Calculations on Ir at the Ru position (IrRu) in L21 NbRu2Al (1 in every 16 substituted) with r²SCAN yield a lattice constant a of 6.156 Å, a mean distance from the doped site to its 8 nearest neighbours of 2.683 Å and a change in volume per atom of 0.027 %.

Calculations on WMo5N6 in R32, no. 155 with r2SCAN+SOC yield a density of states within about 0.4 eV of the Fermi level of 0.552 states/eV per atom.

With N12, we obtain for a neutral vacancy on the O sublattice (VO) (site 3 of 3) in nickel pyrophosphate in C2/m, no. 12 (33-atom simulation cell, with respect to the elemental phases) (remark: not the ground state; doubtful: it includes the strain energy of another functional's geometry) a formation energy of 4.11 eV.

As measured, undoped As2Te3 (alpha, monoclinic, C2/m) has a band gap of 0.46 eV. Calculations on Cd substituting for Te (site 3 of 3) in α-As2Te3 in C2/m (1 in 18) with HSE12s yield a calculated widest gap near the Fermi level of 0.631 eV and a calculated gap between filled and empty levels of 0.631 eV.

With PET-OMat-S (machine-learned potential), we obtain for a neutral vacancy on the La sublattice (VLa) in LaRhAsO in P4/nmm, no. 129 (32-atom simulation cell, with respect to the elemental phases) a formation energy of 5.64 eV.

Calculations on Te substituting for Cd in CdO in Fm-3m (6.25% Te) with GGA-PBEsol yield a density of states within about 0.4 eV of the Fermi level of 0.071 states/eV per atom.

With r²SCAN, we obtain for Hf at the Cd position (HfCd) in cadmium cyanamide in R-3m, no. 166 (1 in every 8 substituted) a lattice constant a of 3.560 Å, a lattice constant c of 14.63 Å, a mean distance from the doped site to its 6 nearest neighbours of 2.190 Å and a change in volume per atom of 1.315 %.

Calculations on Cs2OsO4 in I-42m, no. 121 with HSE06 yield a volume of 29.6 Å³ per atom.